DFT results

At the r2SCAN meta-GGA level, tetragonal BaCaBiF in P4/nmm shows a calculated energy band gap of 1.3 eV.

At the DD-r2SCANH level, trigonal NaGeBiTe$_3$ in P3m1 (+2% [0001] uniaxial strain) shows a calculated energy band gap of 1.4 eV.

At the rev-vdW-DF2 level, orthorhombic AlCo in Pnma (with the lattice vectors of TiCo) shows a calculated energy band gap of 0.0 eV. When unstrained AlCo (Pm-3m) is measured, the band gap is 0 eV (metallic, no gap).

At the PBEsol+D3(BJ) level, C16H10ZnN4O2 in P-1 (at 2 GPa) shows a calculated energy band gap of 2.3 eV.

At the LAK level, Nb4GaS8 in F-43m (at 8 GPa) shows a calculated energy band gap of 0.0 eV. In experiments on Nb4GaS8 (cubic lacunar spinel, F-43m) at ambient pressure, the band gap is 0.13 eV (single crystal, 300 K, infrared reflectivity).

According to HSE06 hybrid DFT, hexagonal ZnS in P6$_3$mc (at p = 2.5 GPa) has a calculated energy band gap of 3.5 eV. In experiments on ZnS (phase not stated) at ambient pressure, the band gap is 3.7 eV (298 K).

According to HSE12s, monoclinic Ag$_2$CdGeSe$_3$Te in Cm has a calculated energy band gap of 0.8 eV.

At the r2SCAN meta-GGA level, tetragonal SrCuBr$_4$ in I4/mcm shows a calculated energy band gap of 0.3 eV.

According to M08-HX, monoclinic Rb$_4$Te$_3$Se in Pm ((001) biaxial strain, ε$_∥$ = +3%, ε$_⊥$ = 0) has a calculated energy band gap of 3.9 eV.

According to HSE06 hybrid DFT, monoclinic Y$_2$C$_3$N$_6$ in C2/m ((001) biaxial strain, ε$_∥$ = +2.4%, ε$_⊥$ = 0) has a calculated energy band gap of 3.6 eV.

According to r2SCAN meta-GGA, RhPd3 in Cmmm has a calculated energy band gap of 0.0 eV.

At the r2SCAN meta-GGA level, orthorhombic Sr$_2$TaNO$_3$ in Immm (at p = 8 GPa) shows a calculated energy band gap of 1.0 eV.